First-principles data

At the GGA-PBEsol level, TiTaGe₂ (P4/mmm) shows an elastic stiffness c13 of 42.57 GPa, an elastic stiffness c33 of 351.5 GPa, an elastic stiffness c44 of 22.89 GPa, an intraband plasma frequency ωp (isotropic average) of 4.319 eV, an in-plane Drude plasma frequency of 4.229 eV and a c-axis Drude plasma frequency of 4.492 eV.
At the GGA-PBEsol level, TiNbAl₂ (I-4m2) shows an elastic stiffness c13 of 71.08 GPa, an elastic stiffness c33 of 252.3 GPa, an elastic stiffness c44 of 68.08 GPa, an intraband plasma frequency ωp (isotropic average) of 3.816 eV, an in-plane Drude plasma frequency of 3.442 eV and a c-axis Drude plasma frequency of 4.473 eV.
At the GGA-PBEsol level, NaInS₂ (R-3m) shows an elastic stiffness c13 of 26.36 GPa, an elastic stiffness c33 of 75.35 GPa, an elastic stiffness c44 of 27.18 GPa, a Poisson's ratio (Hill) of 0.249, an aggregate compressional wave velocity VP of 4.779 km/s and a vt (polycrystal) of 2.764 km/s.
According to GGA-PBEsol, TiNbRu₂ (P4/mmm) has an elastic stiffness c13 of 198.0 GPa, an elastic stiffness c33 of 341.6 GPa, an elastic stiffness c44 of 92.88 GPa, an intraband plasma frequency ωp (isotropic average) of 4.859 eV, an in-plane Drude plasma frequency of 5.199 eV and a c-axis Drude plasma frequency of 4.096 eV.
According to r²SCAN, AgCuAl (P3m1) has an elastic stiffness c13 of 73.34 GPa, an elastic stiffness c33 of 209.6 GPa, an elastic stiffness c44 of 34.22 GPa, an intraband plasma frequency ωp (isotropic average) of 7.778 eV, an in-plane Drude plasma frequency of 7.542 eV and a c-axis Drude plasma frequency of 8.231 eV.
According to GGA-PBE, RuCoSi₂ (P4/mmm) (on the lattice of RuCoAl2) has an elastic stiffness c13 of 114.5 GPa, an elastic stiffness c33 of 222.9 GPa, an elastic stiffness c44 of 37.73 GPa, a Poisson's ratio (Hill) of 0.363, an aggregate compressional wave velocity VP of 5.642 km/s and a vt (polycrystal) of 2.619 km/s.
According to GGA-PBEsol, wurtzite BN (at 7.5 GPa) has an elastic stiffness c13 of 73.92 GPa, an elastic stiffness c33 of 1107 GPa, an elastic stiffness c44 of 341.1 GPa, a Poisson's ratio (Hill) of 0.133, an aggregate compressional wave velocity VP of 16.30 km/s and a vt (polycrystal) of 10.61 km/s. Experimentally, BN (cubic, F-43m) has a Poisson's ratio of 0.121 (298 K, isotropic aggregate average from single-crystal elastic constants). Experimentally, BN (wurtzite, P63mc) at ambient pressure has a longitudinal speed of sound of 16000 m/s (orientational average, inelastic X-ray scattering) and a transverse speed of sound of 11450 m/s, or 11.45 km/s (orientational average, inelastic X-ray scattering).
According to SCAN, GaAl₂P₂As (I-4m2) has an elastic stiffness c13 of 62.54 GPa, an elastic stiffness c33 of 136.2 GPa, an elastic stiffness c44 of 66.44 GPa, a Poisson's ratio (Hill) of 0.248, a theoretical Vickers hardness (Hv, empirical model) of 7.918 GPa and an aggregate compressional wave velocity VP of 6.772 km/s.
According to GGA-PBEsol, hcp Ti has an elastic stiffness c13 of 82.09 GPa, an elastic stiffness c33 of 199.6 GPa, an elastic stiffness c44 of 41.80 GPa, a Poisson's ratio (Hill) of 0.332, an aggregate compressional wave velocity VP of 6.123 km/s and a vt (polycrystal) of 3.072 km/s. In the lab, Ti (P63/mmc) shows a C13 of 69 GPa (α, hexagonal close-packed, single crystal, 298 K, adiabatic), a C33 of 181 GPa (α (hcp), single crystal, 298 K), a C44 of 46.7 GPa (hexagonal, single crystal, 293 K), a Poisson's ratio of 0.32 (α hcp), a longitudinal speed of sound of 6260 m/s, or 6.26 km/s (hcp) and a transverse speed of sound of 3125 m/s (298 K).
According to GGA-PBEsol, GaAuPdSn (P3m1) has an elastic stiffness c13 of 109.3 GPa, an elastic stiffness c33 of 134.5 GPa, an elastic stiffness c44 of 52.87 GPa, an intraband plasma frequency ωp (isotropic average) of 7.188 eV, an in-plane Drude plasma frequency of 7.580 eV and a c-axis Drude plasma frequency of 6.332 eV.
According to GGA-PBEsol, Al2AsSb (P-4m2) has an elastic stiffness c13 of 46.40 GPa, an elastic stiffness c33 of 91.83 GPa, an elastic stiffness c44 of 42.18 GPa, a Poisson's ratio (Hill) of 0.272, a theoretical Vickers hardness (Hv, empirical model) of 5.008 GPa and an aggregate compressional wave velocity VP of 5.144 km/s.
According to GGA-PBEsol, NiAs-type SnCu has an elastic stiffness c13 of 56.45 GPa, an elastic stiffness c33 of 166.7 GPa, an elastic stiffness c44 of 54.92 GPa, a Poisson's ratio (Hill) of 0.312, an aggregate compressional wave velocity VP of 4.181 km/s and a vt (polycrystal) of 2.186 km/s.
According to r²SCAN, RuCuNb2 (P4/mmm) has an elastic stiffness c13 of 188.1 GPa, an elastic stiffness c33 of 226.1 GPa, an elastic stiffness c44 of 65.32 GPa, an intraband plasma frequency ωp (isotropic average) of 4.760 eV, an in-plane Drude plasma frequency of 5.375 eV and a c-axis Drude plasma frequency of 3.193 eV.
At the GGA-PBEsol level, ordered Al₀.₅Ga₀.₅P (P-4m2) shows an elastic stiffness c13 of 63.73 GPa, an elastic stiffness c33 of 131.3 GPa, an elastic stiffness c44 of 62.85 GPa, a Poisson's ratio (Hill) of 0.261, a theoretical Vickers hardness (Hv, empirical model) of 7.426 GPa and an aggregate compressional wave velocity VP of 6.838 km/s.
According to GGA-PBEsol, GaBNP (P3m1) (+1.2% biaxial strain in the (0001) plane) has an elastic stiffness c13 of 44.93 GPa, an elastic stiffness c33 of 422.9 GPa, an elastic stiffness c44 of 83.95 GPa, an energy difference ΔE with respect to the unstrained lattice of 4.109 meV per atom, a mean in-plane stress σ∥ (positive = tensile) of 4.825 GPa and a Poisson's ratio (Hill) of 0.199.
According to GGA-PBEsol, ZrTaSi₂ (P4/mmm) has an elastic stiffness c13 of 39.43 GPa, an elastic stiffness c33 of 361.6 GPa, an elastic stiffness c44 of 27.99 GPa, an intraband plasma frequency ωp (isotropic average) of 4.326 eV, an in-plane Drude plasma frequency of 4.336 eV and a c-axis Drude plasma frequency of 4.308 eV.
According to GGA-PBEsol, BeZnS2 (P-4m2) has an elastic stiffness c13 of 67.48 GPa, an elastic stiffness c33 of 133.6 GPa, an elastic stiffness c44 of 60.67 GPa, a Poisson's ratio (Hill) of 0.275, an aggregate compressional wave velocity VP of 6.580 km/s and a vt (polycrystal) of 3.667 km/s.
According to GGA-PBEsol, Pd2CuAu (P3m1) has an elastic stiffness c13 of 134.0 GPa, an elastic stiffness c33 of 285.9 GPa, an elastic stiffness c44 of 44.41 GPa, an intraband plasma frequency ωp (isotropic average) of 5.749 eV, an in-plane Drude plasma frequency of 6.087 eV and a c-axis Drude plasma frequency of 5.004 eV.
At the GGA-PBEsol level, GaAlSb2 (R-3m) shows an elastic stiffness c13 of 61.07 GPa, an elastic stiffness c33 of 76.10 GPa, an elastic stiffness c44 of 33.98 GPa, a Poisson's ratio (Hill) of 0.373, an aggregate compressional wave velocity VP of 3.819 km/s and a vt (polycrystal) of 1.718 km/s.
At the GGA-PBEsol level, TiSiC2 (P3m1) shows an elastic stiffness c13 of 136.3 GPa, an elastic stiffness c33 of 189.6 GPa, an elastic stiffness c44 of 71.58 GPa, a Poisson's ratio (Hill) of 0.310, an aggregate compressional wave velocity VP of 8.864 km/s and a vt (polycrystal) of 4.648 km/s.
According to GGA-PBE, ordered Sc₀.₅In₀.₅N (R3m) has an elastic stiffness c13 of 81.59 GPa, an elastic stiffness c33 of 220.8 GPa, an elastic stiffness c44 of 36.04 GPa, a Poisson's ratio (Hill) of 0.343, an aggregate compressional wave velocity VP of 6.166 km/s and a vt (polycrystal) of 3.018 km/s.
At the GGA-PBEsol level, GeC (R-3m) (-1.2% uniaxial strain along [0001]) shows an elastic stiffness c13 of 44.72 GPa, an elastic stiffness c33 of 451.0 GPa, an elastic stiffness c44 of 99.94 GPa, an energy difference ΔE with respect to the unstrained lattice of 2.421 meV per atom, a uniaxial stress σ (positive in tension) of -5.095 GPa and a Poisson's ratio (Hill) of 0.188.
According to GGA-PBEsol, ordered Hg₀.₅Mg₀.₅S (P3m1) has an elastic stiffness c13 of 42.47 GPa, an elastic stiffness c33 of 88.16 GPa, an elastic stiffness c44 of 13.55 GPa, a Poisson's ratio (Hill) of 0.375, an aggregate compressional wave velocity VP of 3.989 km/s and a vt (polycrystal) of 1.784 km/s.
At the GGA-PBEsol level, ordered Sc₀.₂₅In₀.₂₅Al₀.₅N (R3m) shows an elastic stiffness c13 of 94.82 GPa, an elastic stiffness c33 of 487.6 GPa, an elastic stiffness c44 of 125.1 GPa, a Poisson's ratio (Hill) of 0.241, an aggregate compressional wave velocity VP of 8.589 km/s and a vt (polycrystal) of 5.016 km/s.
At the GGA-PBEsol level, wurtzite ZnO shows an elastic stiffness c13 of 110.0 GPa, an elastic stiffness c33 of 213.3 GPa, an elastic stiffness c44 of 36.26 GPa, a Poisson's ratio (Hill) of 0.372, an aggregate compressional wave velocity VP of 5.925 km/s and a vt (polycrystal) of 2.673 km/s. Experimentally, it has a C13 of 101.3 GPa (hexagonal, single crystal, 293 K, ultrasonic), a C33 of 210.9 GPa (single crystal, 300 K), a C44 of 42.3 GPa (single crystal), a Poisson's ratio of 0.345 (isotropic average of measured elastic constants), a longitudinal speed of sound of 6340 m/s and a transverse speed of sound of 3 km/s.
At the r²SCAN level, ZrNbSi (P3m1) shows an elastic stiffness c13 of 92.98 GPa, an elastic stiffness c33 of 222.3 GPa, an elastic stiffness c44 of 57.79 GPa, an intraband plasma frequency ωp (isotropic average) of 4.427 eV, an in-plane Drude plasma frequency of 4.909 eV and a c-axis Drude plasma frequency of 3.255 eV.
At the GGA-PBEsol level, ordered Ge₀.₅Si₀.₅C (R3m) (+0.8% biaxial strain in the (0001) plane) shows an elastic stiffness c13 of 38.02 GPa, an elastic stiffness c33 of 451.4 GPa, an elastic stiffness c44 of 109.3 GPa, an energy difference ΔE with respect to the unstrained lattice of 2.135 meV per atom, a mean in-plane stress σ∥ (positive = tensile) of 3.809 GPa and a Poisson's ratio (Hill) of 0.168.
At the GGA-PBEsol level, CuAl₃ (I4/mmm) shows an elastic stiffness c13 of 57.48 GPa, an elastic stiffness c33 of 186.4 GPa, an elastic stiffness c44 of 24.78 GPa, a Poisson's ratio (Hill) of 0.341, an aggregate compressional wave velocity VP of 6.061 km/s and a vt (polycrystal) of 2.977 km/s.
At the GGA-PBE level, NiRhAl2 (P4/mmm) shows an elastic stiffness c13 of 149.0 GPa, an elastic stiffness c33 of 227.5 GPa, an elastic stiffness c44 of 112.2 GPa, a Poisson's ratio (Hill) of 0.308, an aggregate compressional wave velocity VP of 6.330 km/s and a vt (polycrystal) of 3.334 km/s.
At the GGA-PBEsol level, VZrC₂ (P-6m2) shows an elastic stiffness c13 of 84.69 GPa, an elastic stiffness c33 of 551.9 GPa, an elastic stiffness c44 of 131.0 GPa, an intraband plasma frequency ωp (isotropic average) of 3.586 eV, an in-plane Drude plasma frequency of 2.628 eV and a c-axis Drude plasma frequency of 4.975 eV.
According to GGA-PBEsol, NbAl2Ir (P4/mmm) has an elastic stiffness c13 of 142.7 GPa, an elastic stiffness c33 of 258.0 GPa, an elastic stiffness c44 of 113.2 GPa, an intraband plasma frequency ωp (isotropic average) of 5.412 eV, an in-plane Drude plasma frequency of 6.079 eV and a c-axis Drude plasma frequency of 3.737 eV.
According to GGA-PBEsol, Ag₂CuAl (P3m1) has an elastic stiffness c13 of 85.87 GPa, an elastic stiffness c33 of 209.3 GPa, an elastic stiffness c44 of 37.67 GPa, an intraband plasma frequency ωp (isotropic average) of 7.157 eV, an in-plane Drude plasma frequency of 7.252 eV and a c-axis Drude plasma frequency of 6.964 eV.